DFT results

In the lab, unstrained NiMoO4 (C2/m) shows an ordered moment of 1.62 μB (for Ni, 1.5 K, neutron powder diffraction). wolframite-type nickel molybdate in P2/c (uniaxial strain ε = +1.6% along [010]) was studied in TASK, where its highest spin magnetic moment among all atomic sites equals 1.724 μB.
Within PBEsol, orthorhombic iron niobium germanide FeNbGe<sub>2</sub> in Pmmn (↑↑↓↓) is found to have a highest spin magnetic moment among all atomic sites of 2.102 μB and a DOS within ~0.4 eV of E<sub>F</sub> of 0.743 states/eV per atom.
Within HISS, monoclinic OsS<sub>2</sub>Cl<sub>12</sub> in C2/m (remark: doubtful: the result may have an error that comes from the set-up or the analysis) is found to have a highest spin magnetic moment among all atomic sites of 1.476 μB.
Within PBEsol, rhombohedral europium tin zinc telluride Eu<sub>3</sub>SnZnTe<sub>5</sub> in R3m (biaxial ε<sub>∥</sub> = -1.5%, (0001) plane) is found to have a highest spin magnetic moment among all atomic sites of 6.844 μB, a strain energy of 2.556 meV per atom and an avg. in-plane stress (+ = tension) of -0.895 GPa.
Within HSE06, monoclinic strontium ruthenium iron oxide Sr<sub>2</sub>RuFeO<sub>6</sub> in C2/m is found to have a highest spin magnetic moment among all atomic sites of 4.053 μB.
trigonal ruthenium silver fluoride RuAgF<sub>6</sub> in P-31c was studied in HSE06, where its highest spin magnetic moment among all atomic sites equals 1.895 μB.
Within PBEsol+SOC, hexagonal NaPuCO₅ in P6₃/mmc, hexagonal (+3.6% isotropic strain within the (112̄0) plane) is found to have a highest spin magnetic moment among all atomic sites of 2.973 μB and a largest orbital moment magnitude on any atom of 2.186 μB.
CaMnCl4 in P2/m was studied in PBEsol, where its highest spin magnetic moment among all atomic sites equals 4.337 μB.